In experiments on Ba2O6PaY (Fm-3m), a = 8.718 Å (X-ray powder camera). When Ba2O6PaY [#225] is calculated with DFT-r2SCAN, the a-axis length is 8.799 Å, the theoretical density is 6.734 g/cm³, the ⟨d_NN⟩ is 2.362 Å, the minimum distance from Y to its nearest neighbors is 2.232 Å and the longest center-to-vertex distance in the Y coordination polyhedron is 2.232 Å.

We ran DFT (LDA) on CaLi5 [#191] (remark: without LO-TO splitting) and found that its highest Γ-point phonon frequency is 408 cm⁻¹.

When unstrained NbN (P-6m2) is measured, the volume is 10.44 Å³/atom (diffraction). We ran DFT-r2SCAN on WC-type NbN [P-6m2] (+0.5% uniaxial strain along [0001]) and found that its average volume per atom is 10.9 Å3/atom.

When Fe4TiZr [#164] is calculated with DFT-PBE, the a-axis length is 4.884 Å and the c-axis lattice parameter is 7.929 Å.

When CuAu-ordered GaInSb2 is calculated with r²SCAN+D4 (remark: doubtful: it includes the strain energy of another functional's geometry), the E − E(C222) is -207.6 meV/atom.

We ran MACE-MPA-0 (machine-learned potential) on Ca2O4Rh [#64] and found that its E_f is -2.16 eV per atom.

In experiments on unstrained LiNbO3 (R3c), the smallest direct gap is 3.9 eV (single crystal, 298 K, direct transition). When ilmenite-type lithium niobate (-0.75% biaxial strain in the (0001) plane) is calculated with HSE06@PBE, the computed smallest valence-to-conduction band gap at the same k-point is 5.930 eV.

We ran MEAM (force field) on CoPd [#166] (-1.5% uniaxial strain along [0001]) and found that its E(ε) − E(0) is 2.964 meV/atom and its uniaxial tensile stress (negative in compression) is -4.742 GPa.

We ran DFT-r2SCAN on BiKO6Ru2 [#44] and found that its average volume per atom is 12.1 Å3/atom.

We ran DFT-PBE on a sheet of Hf3SSe7Zr and found that its electron affinity (EA) is 5.14 eV.

We ran DFT (LDA) on As5P3Zr4 [#6] and found that its E_f is -0.98 eV per atom.

In the lab, unstrained PtSi (Pnma) shows a volume of 14.95 Å³/atom (diffraction). We ran DFT-PBEsol on orthorhombic platinum silicide [#62] (-0.75% biaxial strain in the (010) plane) and found that its average volume per atom is 14.8 Å3/atom.